DFT results

GW (G0W0@r2SCAN) gives CdZn3Se3Te (space group R3m) (on the lattice of MgZn3Se3Te) a computed band gap of 1.79 eV.

WC gives magnesium cadmium sulfide (MgCd2S3) (space group P3m1) (+3.6% biaxial strain in the (0001) plane, other dimensions held) a computed smallest direct gap of 1.298 eV.

In the lab, unstrained Te (P3221) shows a volume of 33.77 Å³/atom (diffraction). PBEsol+D3(BJ) gives tellurium (space group P3_121) (-1% uniaxial strain along [0001]) (remark: doubtful: it relaxed to a cell whose proportions differ from the given one's by over 8%) a volume of 30.9 Å³ per atom.

r2SCAN predicts that chalcopyrite silver aluminum sulfide (+2.4% biaxial strain in the (110) plane) (remark: without LO-TO splitting) has a highest zone-center phonon frequency of 428 cm⁻¹.

HSE06 predicts that BaLa2Ag (space group P4mm) has a formation energy of -0.07 eV per atom.

rMS-RPBEl predicts that chromium palladium nickel phosphide (CrPd2Ni3P3) (space group Amm2) has a formation energy of -0.49 eV per atom.

SevenNet-l3i5 (machine-learned potential) predicts that lanthanum palladium aluminum germanide (LaPdAl4Ge2) (space group R-3m) has a formation energy of -0.60 eV per atom.

HSE06 predicts that RuCd2 (space group I4/mcm) (on the lattice of RuSn2) has a computed band gap of 0.00 eV.

PBEsol predicts that cesium rubidium gallium oxide (CsRbGa2O4) (space group I-4) has a volume of 16.8 Å³ per atom.

r2SCAN predicts that HfRuCu4 intermetallic (space group F-43m) has a resistivity at 300 K of 76.3 μΩ cm.

PBEsol predicts that CsLiPdF6 (space group P312) has a lowest optical phonon at the zone centre (negative if imaginary) of 48.15 cm⁻¹, a mean electronic relative permittivity of 2.389, a long-wavelength refractive index (mean over directions) of 1.546 and a birefringence (extraordinary less ordinary index) of -0.018.

PBEsol predicts that BaPdZnAs2 (space group I-4m2) (remark: without LO-TO splitting) has a highest zone-center phonon frequency of 186 cm⁻¹.

LDA gives inverse perovskite InTi3N (-2% biaxial strain in the (001) plane) a lowest optical phonon at the zone centre (negative if imaginary) of 168.4 cm⁻¹.

LDA predicts that antifluorite sodium selenide has a bulk modulus of 29 GPa.

Experiment gives unstrained HgSe (F-43m) a volume of 28.15 Å³/atom (diffraction). LDA predicts that tiemannite (mercury selenide) (-0.5% uniaxial strain along [111]) has a volume of 28.1 Å³ per atom.

LDA gives SnZrCl6 (space group R-3) a volume of 24.4 Å³ per atom.